formula, symmetry, system, method, volume [Å³ per atom], experiment
L12 ScAl3, Pm-3m, at 2.5 GPa, PBE+D2, 16.7, -
cubic KF, Fm-3m, (001)-plane biaxial strain: +2%, PET-OMat-S (machine-learned potential), 20.5, unstrained KF (Fm-3m): volume = 19.11 Å³/atom (diffraction)
trigonal YAl2Si2, P-3m1, -, PET-OMAD-S (machine-learned potential), 19.6, volume = 20.06 Å³/atom (diffraction)
YTlSe2, R-3m, -, r²SCAN, 29.1, -
monoclinic CuLaO2, C2/m, -, PBEsol, 17.7, CuLaO2 (R-3m): volume = 18.10 Å³/atom (diffraction)
rock-salt TaC, -, -, PBE, 11.2, volume = 11.04 Å³/atom (diffraction)
2H-SnS2, P-3m1, at 6 GPa, LDA, 19.5, -
zinc-blende HgSe, F-43m, -, PBE, 30.7, volume = 28.15 Å³/atom (diffraction)